Calculated properties

With PET-OMat-S (machine-learned potential), we obtain for LaWO4 (lanthanum tungsten oxide) [I4_1/a] an elastic constant C11 of 110.9 GPa, an elastic constant C12 of 159.9 GPa, an elastic constant C13 of 55.33 GPa, an elastic constant C33 of 132.9 GPa and an elastic constant C44 of 23.03 GPa.
Calculations on MgNi6Ga [P4/mmm] with MACE-MPA-0 (machine-learned potential) (remark: without LO-TO splitting) yield a highest-frequency Γ mode without LO–TO splitting of 318 cm-1.
With DFT-PBEsol, we obtain for ordered RhSbSe0.25S0.75 [R3] (+3% biaxial strain in the (0001) plane) (remark: doubtful) an effective mass of electrons of 1.93 m₀.
Calculations on ordered BaMg0.25Zn0.75Ge [Imm2] with DFT-PBEsol yield a DOS near E_F (about ±0.4 eV) of 0.384 states/eV per atom, a G_H of 28.24 GPa, a polycrystalline Young's modulus (Hill) of 69.34 GPa, a ν_VRH of 0.228, a polycrystalline longitudinal sound velocity of 3.872 km/s and a transverse elastic wave velocity in the polycrystal of 2.299 km/s.
With DFT-r2SCAN, we obtain for La4InGaN2 [P-6m2] a B_0 of 64 GPa.
Calculations on NaAgTe (sodium silver telluride) [Cmme] with PBEsol+D3(BJ) (remark: doubtful: it includes the strain energy of another functional's geometry) yield a heat of formation of -0.26 eV atom⁻¹.
Calculations on Au3GaSbBi [P2_1/m] with DFT-HSE06 yield a calculated E_g of 0.00 eV.
Calculations on intermetallic Hf5RhRu4 [P4/mmm] with MACE-MPA-0 (machine-learned potential) yield a B_0 of 185 GPa.
Calculations on ordered LaLiSi0.25Ge0.75 [C2] with PET-MAD-S 1.6 (machine-learned potential) yield a B_0 of 50 GPa.
Calculations on Cd4Hg2S5Se [P3m1] with DFT-r2SCAN yield a hole effective mass (harmonic mean over directions) of 0.192 m₀.
Calculations on BaPbAl4Se4Te4 [C222] with vdW-DF-C09 yield a hole effective mass (harmonic mean over directions) of 0.468 m₀.
Calculations on Sn3O4 (tritin tetroxide) [P2_1/c] with DFT (LDA) yield a G_H of 30.19 GPa, a polycrystalline Young's modulus (Hill) of 74.15 GPa and a ν_VRH of 0.228.
With DFT-HSE06, we obtain for Ba2RuHgN (barium ruthenium mercury nitride) [P4/mmm] a calculated E_g of 0.00 eV.
With r²SCAN-L, we obtain for ordered SnTe0.25S1.75 [P3m1] a calculated E_g of 1.01 eV.
With DFT-PBEsol, we obtain for MnCu2TeO6 [R3] (-0.75% biaxial strain in the (0001) plane) a volume of 10.3 Å3/atom.
Calculations on C4H10Se [P2_1] with DD-r²SCANH yield a calculated direct band gap of 6.424 eV.
Calculations on intermetallic CoNiAg2 [P-6m2] with DFT-r2SCAN yield an elastic constant C33 of 200.1 GPa, an elastic constant C44 of 32.97 GPa, a ν_VRH of 0.342, a polycrystalline longitudinal sound velocity of 4.485 km/s, a transverse elastic wave velocity in the polycrystal of 2.197 km/s and a Debye temperature from elastic constants of 303.8 K.
With DFT-HSE06, we obtain for 2H-barium nickelate [P6_3/mmc] (-2% biaxial strain in the (0001) plane) (remark: doubtful) a hole effective mass (harmonic mean over directions) of 3.362 m₀.
With MS0, we obtain for intermetallic CaYZn2Ga4 [Amm2] (remark: doubtful: it includes the strain energy of another functional's geometry) a heat of formation of -0.46 eV atom⁻¹.
Calculations on intermetallic Ag2Co2PtAl5 [C2/m] with PET-OMat-S (machine-learned potential) yield a heat of formation of -0.39 eV atom⁻¹.
With DFT-HSE06, we obtain for Pb2NaCuS2F2 [P-4m2] a calculated E_g of 2.16 eV.
Calculations on intermetallic AgW3 [Fm-3m] with DFT-r2SCAN yield a calculated E_g of 0.00 eV.
Calculations on Heusler FeCo2Ge with DFT (LDA) yield a magnetic moment per atom of 1.29 μB/atom. In the lab, it shows a saturation moment per atom of 1.498 μB (polycrystal, saturation magnetization).
With DFT-r2SCAN, we obtain for ordered GaSb0.5P0.5As [P3m1] a DOS near E_F (about ±0.4 eV) of 0.247 states/eV per atom.
With PET-OMat-S (machine-learned potential), we obtain for TaTi5Pt2 [P-4m2] a G_H of 74.25 GPa, a polycrystalline Young's modulus (Hill) of 193.9 GPa, an elastic constant C11 of 290.7 GPa, an elastic constant C12 of 101.7 GPa, an elastic constant C13 of 105.4 GPa and an elastic constant C33 of 290.5 GPa.
Calculations on Ru7Al3 [C2/m] with HSE12s yield a volume of 13.3 Å3/atom.
With DFT-HSE06, we obtain for KNiO6I [P312] (remark: doubtful: two programs disagree under PBEsol) a median optical excitation energy of 6.438 eV.
Calculations on PbV2O6 (lead metavanadate) [P-31m] with DFT-HSE06 yield a crystallographic density D_x of 5.889 g/cc, a mean nearest-neighbour (NN) spacing of 1.932 Å, a lattice parameter a of 4.963 Å, a lattice constant c of 5.354 Å and a mean distance between the lead site and the 6 closest atoms of 2.544 Å. When PbV2O6 (Pnma) is measured, the density is 5.88 g/cm³.
Calculations on intermetallic NbIrPb [F-43m] with DFT-PBEsol yield a heat of formation of -0.14 eV atom⁻¹.
Calculations on Ba2ZrO4 (barium zirconium oxide) [I4/mmm] (on the lattice of Ba2AlO4) with DFT-r2SCAN yield a mean nearest-neighbour (NN) spacing of 2.163 Å and a mean distance between the zirconium site and the 6 closest atoms of 2.018 Å.
Calculations on α-TeVO4 [P21/c] (+1.5% biaxial strain in the (100) plane, other dimensions held) with HSEsol yield a maximum spin magnetic moment on a single atom of 1.031 Bohr magnetons.
Calculations on C14H4S12 [P21] with DFT (LDA) (remark: doubtful: it includes the strain energy of another functional's geometry) yield a heat of formation of 0.29 eV atom⁻¹.